Simulation summary

According to hybrid DFT (HSE06), AgPbAuO2 (C2/c, monoclinic) has a computed lowest direct bandgap of 1.71 eV.
At the hybrid DFT (HSE06) level, KNaAl2S4 (I-4, tetragonal) shows a computed lowest direct bandgap of 4.57 eV.
At the hybrid DFT (HSE06) level, Cu2MnTe2 (R-3m, rhombohedral) shows a computed lowest direct bandgap of 1.60 eV.
At the r2SCAN+rVV10 level, Li4Ca3SnBi2 (I4mm, tetragonal) shows a computed lowest direct bandgap of 0.54 eV.
At the r2SCAN+U level, NiMoF6 (R-3, rhombohedral) shows a computed lowest direct bandgap of 2.00 eV.
At the hybrid DFT (HSE06) level, RbTlBr3 (P2_1/m, monoclinic) shows a computed lowest direct bandgap of 2.90 eV.
At the r2SCANh level, ordered Cd0.5Zn0.5S (I-42d, tetragonal) shows a computed lowest direct bandgap of 2.61 eV, a ρ of 4.52 g/cm3 and an E_compound − E_competing phases of 8 meV atom⁻¹.
At the DFT (r2SCAN) level, KCuH2 (I4/mcm, tetragonal) shows a computed lowest direct bandgap of 1.69 eV.
According to hybrid DFT (HSE06), YAc2AlO6 (R-3) has a computed lowest direct bandgap of 6.36 eV, a ρ of 8.19 g/cm3 and an E_compound − E_competing phases of 67 meV atom⁻¹.
At the DFT (r2SCAN) level, Ba3Y4O9 (R-3c, rhombohedral) shows a computed lowest direct bandgap of 4.52 eV. In the lab, Ba3Y4O9 (R3) shows a band gap of 5.59 eV (powder, diffuse reflectance).
At the hybrid DFT (HSE06) level, Rb3VO4 (P21) shows a computed lowest direct bandgap of 5.65 eV.
According to r2SCAN+rVV10, Pb2Fe(CN)6 (P-3, trigonal) has a computed lowest direct bandgap of 3.73 eV.
At the hybrid DFT (HSE06) level, AgAsSe2 (R-3m, rhombohedral) shows a computed lowest direct bandgap of 1.25 eV. As measured, AgAsSe2 (rocksalt (B1), Fm-3m) has a band gap of 0.9 eV.
At the DFT (r2SCAN) level, Fe5Rh3O12 (P1) shows a computed lowest direct bandgap of 0.65 eV.
At the PBE0 level, Cs2Pt (P6_3/mmc, hexagonal) shows a computed lowest direct bandgap of 3.21 eV and a ρ of 6.44 g/cm3.
According to hybrid DFT (HSE06), Rb2K2OF2 (Cmmm) has a computed lowest direct bandgap of 2.32 eV.
At the hybrid DFT (HSE06) level, Sr2LuTaO6 (R-3, rhombohedral) shows a computed lowest direct bandgap of 5.44 eV.
According to r2SCAN+D4, HSF (I-4, tetragonal) has a computed lowest direct bandgap of 1.51 eV.
According to hybrid DFT (HSE06), α-Al4SiC4 has a computed lowest direct bandgap of 2.23 eV. When it is measured, the smallest direct gap is 3.2 eV (hexagonal wurtzite-type Al4SiC4, phase modulated spectroscopic ellipsometry).
According to hybrid DFT (HSE06), ZnPS3 (C2/m, monoclinic) has a computed lowest direct bandgap of 3.58 eV.
At the hybrid DFT (HSE06) level, LiHS (Ama2) shows a computed lowest direct bandgap of 4.66 eV, a ρ of 1.40 g/cm3 and an E_compound − E_competing phases of -24 meV atom⁻¹. Experimentally, LiHS (P42/mmc) has a density of 1.38 g/cm³.
At the hybrid DFT (HSE06) level, BaSiOS2 (P2_1, monoclinic) shows a computed lowest direct bandgap of 4.69 eV.
At the hybrid DFT (HSE06) level, CsHgF (Pnma, orthorhombic) shows a computed lowest direct bandgap of 3.35 eV.
At the r2SCAN+U level, Cs2NiO3 (C2/m) shows a computed lowest direct bandgap of 1.10 eV.